compound & space group & case & experimental value & theory & remark & result \\
\hline
gamma-tungsten trioxide & - & substitutional gallium on the tungsten site (site 1 of 2), site fraction 1/8 & WO3 (P21/c): band gap = 2.7 eV (n-type) & PBEsol & - & calculated widest gap near the Fermi level 1.126 eV; calculated gap between filled and empty levels 0.075 eV \\
ScIn3Al4N8 & C2 & neutral Sc-on-In antisite (site 2 of 2), 32-atom cell & - & HSE06 & - & calculated widest gap near the Fermi level 3.356 eV; calculated gap between filled and empty levels 3.356 eV \\
Pb4SnS5 & C2/m & neutral Pb vacancy (site 1 of 2), 30-atom cell & undoped Pb0.8Sn0.2S (alloy, Pnma): band gap = 1.22 eV (295 K, diffuse reflectance) & r2SCAN0 & - & calculated widest gap near the Fermi level 1.575 eV; calculated gap between filled and empty levels 1.575 eV \\
LuLa3O6 & R-3 & neutral oxygen vacancy (site 2 of 2), 40-atom supercell & - & PBEsol & - & calculated widest gap near the Fermi level 2.804 eV; calculated gap between filled and empty levels 0.828 eV \\
scheelite-type BaWO4 & I41/a & Se substituting for O, 3.12% Se & - & PBEsol & doubtful: the cell isn't fully relaxed & calculated widest gap near the Fermi level 3.053 eV; calculated gap between filled and empty levels 3.053 eV \\
MnTiO4 & P21/c & substitutional nitrogen on the oxygen site (next to 1 Mn and 2 Ti), site fraction 1/24 & - & DD-RSH-CAM & - & calculated widest gap near the Fermi level 2.464 eV; calculated gap between filled and empty levels 2.464 eV; net spin moment of the cell 1 μB; largest spin moment on one atom 2.914 μB \\
Ga4P2AsSb & P2221 & Te substituting for As, 1 in 4 & - & PBEsol & - & calculated widest gap near the Fermi level 0.375 eV; calculated gap between filled and empty levels 0.000 eV \\
SnPb6Se4Te3 & Cm & neutral selenium vacancy (site 2 of 4), 42-atom supercell & - & SOGGA11-X & doubtful & calculated widest gap near the Fermi level 1.598 eV \\
Sc2S3 & Fddd & Si substituting for S (site 2 of 2), 1 in 24 & undoped Sc2S3 (Fddd): band gap = 2.8 eV & HSE06 & - & calculated widest gap near the Fermi level 0.974 eV; calculated gap between filled and empty levels 0.974 eV; net spin moment of the cell 2 μB; largest spin moment on one atom 0.777 μB \\
RbICl & P-1 & substitutional potassium on the rubidium site, site fraction 1/10 & - & HSE06 & - & calculated widest gap near the Fermi level 2.991 eV; calculated gap between filled and empty levels 2.991 eV \\
rutile germanium dioxide & - & substitutional lead on the germanium site, site fraction 1/8 & undoped GeO2 (rutile, P42/mnm): band gap = 4.68 eV & HSE06 & - & calculated widest gap near the Fermi level 3.031 eV; calculated gap between filled and empty levels 3.031 eV \\
MgLi2Br4 & Cmmm & substitutional iodine on the bromine site (5-fold site), 6.25% I-doped & - & DD-r2SCANH & - & calculated widest gap near the Fermi level 6.998 eV; calculated gap between filled and empty levels 6.998 eV \\
TaScS4 & P2/m & - & - & HSE06+D3(BJ) & - & calculated widest gap near the Fermi level 0.694 eV; calculated gap between filled and empty levels 0.694 eV \\
Rb2B2Se7 & P-1 & - & - & HSE06 & - & calculated widest gap near the Fermi level 2.835 eV; calculated gap between filled and empty levels 2.835 eV \\
two-layer pseudowollastonite (calcium metasilicate) & C2/c & substitutional silver on the calcium site (site 2 of 2), site fraction 1/6 & - & TM & - & calculated widest gap near the Fermi level 3.005 eV; calculated gap between filled and empty levels 0.780 eV \\
ordered MgS0.25Te0.75 & Pmm2 & substitutional arsenic on the sulfur site, site fraction 1/4 & - & HSE06 & - & calculated widest gap near the Fermi level 1.472 eV; calculated gap between filled and empty levels 1.118 eV; net spin moment of the cell 1 μB; largest spin moment on one atom 0.338 μB \\